DFT results

Crystal & Space group & System & Theory & Theoretical energy gap [eV] & measured \\
\hline
TlInSeCl$_6$ & I$\bar{4}$ & -0.8% uniaxial strain along [001] & evGW@r²SCAN & 4.14 & - \\
Na3As-type Na$_3$Sb & - & - & DFT-LDA & 0.51 & band gap = 1.1 eV (hexagonal, n-type photocathode) \\
HfCu$_6$Ga & P4/mmm & on the lattice of HfRh6Ga & HSE03 & 0.00 & - \\
Sc$_3$Pt$_2$Au & P4/mmm & - & PBEsol+SOC & 0.00 & - \\
MgZrPdAl & F$\bar{4}$3m & on the lattice of MgZrPdZn & PBEsol+DMFT & 0.00 & - \\
CSi$_3$ & Cm & - & rev-vdW-DF2 & 0.00 & - \\
In$_2$Hf$_2$O$_7$ & C2/m & - & evGW@r²SCAN & 4.81 & - \\
CsKLi$_2$ZrSe$_4$ & P2 & -3% uniaxial strain along [100] & r2SCAN meta-GGA & 2.81 & - \\
LiTaTe2 & P63/mmc & - & SCAN0 & 1.67 & - \\
AgAl$_2$S$_3$I & Cm & - & RS-DDH & 3.39 & - \\
CoNi2 & I4/mmm & - & r2SCAN meta-GGA & 0.00 & - \\
Rb2K3LiO2Te & Pmm2 & - & GGA-PBEsol & 1.00 & - \\
Ca$_3$ZnAl$_3$Ga$_2$ & P$\bar{6}$2m & on the lattice of Ca3ZnAl3Sn2 & DFT-LDA & 0.00 & - \\
Se$_5$S$_3$ & P1 & at 4 GPa & r²SCAN+D3(BJ) & 1.24 & - \\
NaLiBe$_2$Sb$_2$ & P$\bar{3}$m1 & - & HSE06 hybrid DFT & 1.38 & - \\
Sr$_2$ZrPdO$_6$ & Fm$\bar{3}$m & - & LC-ωPBE & 8.80 & - \\
Hf$_2$Mo & Cmcm & +2% uniaxial strain along [010] & HSE06 hybrid DFT & 0.00 & - \\
CaMgVI6 & P312 & - & DSH & 5.47 & - \\
Nb3As & Pm-3n & - & HSEsol & 0.00 & Nb3As (Ti3P type, P42/n): band gap = 0 eV (a metal, no gap) \\
RbCd$_4$P$_2$Bi & R$\bar{3}$m & - & HSE06 hybrid DFT & 0.00 & - \\
ZrTiS$_2$Se$_2$ & P3m1 & - & SCAN0 & 1.77 & - \\
Zr$_4$S$_2$Se$_5$Te & P3m1 & on the lattice of Sn4S2Se5Te & r2SCAN meta-GGA & 0.00 & - \\
MgZnO$_2$ & P$\bar{3}$m1 & - & HSE06 hybrid DFT & 3.72 & Mg0.5Zn0.5O (alloy): band gap = 4.5 eV (film, metastable solid solution) \\
HgZn3S2Se2 & Amm2 & - & HSE06 hybrid DFT & 1.58 & - \\
ScGe2InSeS4 & Cm & - & GW (G0W0 from r²SCAN) & 0.61 & - \\
Sc$_2$ZnSnO$_6$ & R3 & +2% uniaxial strain along [0001], other dimensions held & DFT-LDA & 2.89 & - \\
BeCu$_2$SiS$_4$ & I$\bar{4}$2m & +3% biaxial strain in the (100) plane, other dimensions held & DFT-LDA & 1.17 & - \\
Hg$_5$S$_4$Te & I$\bar{4}$m2 & on the lattice of Cd5S4Te & HSE06 hybrid DFT & 0.00 & - \\
MgZrIrIn & F$\bar{4}$3m & -3% uniaxial strain along [110] & HISS & 1.10 & - \\
RhLiCu4 & F-43m & - & HSE06 hybrid DFT & 0.00 & - \\
half-Heusler TiIrSb & - & at 2 GPa & rSCAN & 1.07 & TiIrSb (F-43m) at ambient pressure: optical gap = 2.4 eV (diffuse reflectance) \\
SrZnGa & Imm2 & - & GGA-PBEsol & 0.00 & - \\